First-principles data

## Sc3Ir2Zn (P4/mmm, #123)
DFT (r2SCAN) results
volume per atom: 17.2 Å3/atom

## MnV2S6 (C2/m)
r2SCAN+rVV10 results
volume per atom: 18.3 Å3/atom

## Y2NiIrIn4 (Amm2, #38)
DFT (r2SCAN) results
volume per atom: 21.2 Å3/atom

## Y3Ag4Sn2Si2 (Immm)
DFT (r2SCAN) results
volume per atom: 21.3 Å3/atom

## CaCe2PdPt2Pb3 (Amm2, #38)
DFT (r2SCAN) results
volume per atom: 24.0 Å3/atom

## Sm3FeAlS7 (P63, #173)
DFT (r2SCAN) results
volume per atom: 21.3 Å3/atom

## alpha-ThNi2P2
DFT (r2SCAN) results
volume per atom: 15.8 Å3/atom

## Ba2Ir3InSn4 (P-4m2)
DFT (r2SCAN) results
volume per atom: 24.6 Å3/atom

## Mg3Rh3Ga2B (P-62m, #189)
DFT (r2SCAN) results
volume per atom: 14.1 Å3/atom

## C14H14CdN4S2 (P21/c, #14)
r2SCAN+rVV10 results
volume per atom: 11.4 Å3/atom

## C10H6N4O4 (P21/c, #14)
r2SCAN+rVV10 results
volume per atom: 10.1 Å3/atom
lab value: volume 10.96 Å³/atom (295 K, diffraction)

## Y2Ir2Zn (C2/c, #15)
DFT (r2SCAN) results
volume per atom: 20.2 Å3/atom

## KCdMnBr5 (C2/c, #15)
r2SCAN+U+rVV10 results
volume per atom: 31.9 Å3/atom

## Cs2RbCr2Cl7 (I4/mmm)
r2SCAN+U+rVV10 results
volume per atom: 27.7 Å3/atom

## PdAu3 (I4/mmm, #139)
DFT (r2SCAN) results
volume per atom: 16.8 Å3/atom

## KBeAlH6 (P312)
DFT (r2SCAN) results
volume per atom: 10.6 Å3/atom

## Y5PtTe4 (I4/mmm, #139)
r2SCAN+rVV10 results
volume per atom: 28.0 Å3/atom

## ordered lithium ferrite (LiFe5O8)
r2SCAN+U results
volume per atom: 10.4 Å3/atom
lab value: volume 10.32 Å³/atom (diffraction)

## LiSrSeCl (R-3m, #166)
r2SCAN+rVV10 results
volume per atom: 25.4 Å3/atom

## Ba4ZnPu3O12 (P-1)
r2SCAN+U results
volume per atom: 16.0 Å3/atom

## CuIrAsO6 (C2/c)
r2SCAN+U results
volume per atom: 10.5 Å3/atom

## CuSeF6 (P-1)
DFT (r2SCAN) results
volume per atom: 12.9 Å3/atom

## Ca(HF2)F (Cmce)
DFT (r2SCAN) results
volume per atom: 10.6 Å3/atom

## NaHoP4O12 (P21/c, #14)
DFT (r2SCAN) results
volume per atom: 12.5 Å3/atom